Calculated properties

DFT-PBEsol run on VW2Cr3 (P4/mmm) finished: enthalpy of formation = -0.02 eV per atom
DFT (LDA) run on MgY4Te5 (#87) (remark: doubtful: it includes the strain energy of another functional's geometry) finished: enthalpy of formation = -1.29 eV per atom
DFT-r2SCAN run on BaSrCu2O3 (#2) finished: enthalpy of formation = -1.87 eV per atom
mBEEF run on wolframite-type magnesium molybdate (remark: doubtful: it includes the strain energy of another functional's geometry) finished: enthalpy of formation = -2.52 eV per atom [experiment: MgMoO4 (C2/m): formation enthalpy = -2.4185 eV/atom (298 K)]
DFT (LDA) run on V2FeGa (#40) (remark: doubtful: it includes the strain energy of another functional's geometry) finished: enthalpy of formation = -0.28 eV per atom
r²SCAN+D3(BJ) run on Ti2Nb2CN3 (#123) finished: enthalpy of formation = -1.43 eV per atom
rev-vdW-DF2 run on InSbGeTe4 (#160) finished: enthalpy of formation = -0.16 eV per atom
DFT-PBEsol run on Hf4Co2SnSb (#2) finished: enthalpy of formation = -0.46 eV per atom
DFT-HSE06 run on L21 ScNi2Ga (remark: doubtful: it includes the strain energy of another functional's geometry) finished: enthalpy of formation = -0.61 eV per atom
DFT-HSE06 run on Co7Ni2Cu (P3m1) (remark: doubtful: it includes the strain energy of another functional's geometry) finished: enthalpy of formation = -0.02 eV per atom
MS-B86bl run on zirconium disulphide (#227) (remark: doubtful: it includes the strain energy of another functional's geometry) finished: enthalpy of formation = -1.53 eV per atom [experiment: ZrS2 (P-3m1): formation enthalpy = -576.9 kJ/mol (at 298 K)]
r²SCAN+D3(BJ)-ATM run on Ba5V5O14 (#164) finished: enthalpy of formation = -3.00 eV per atom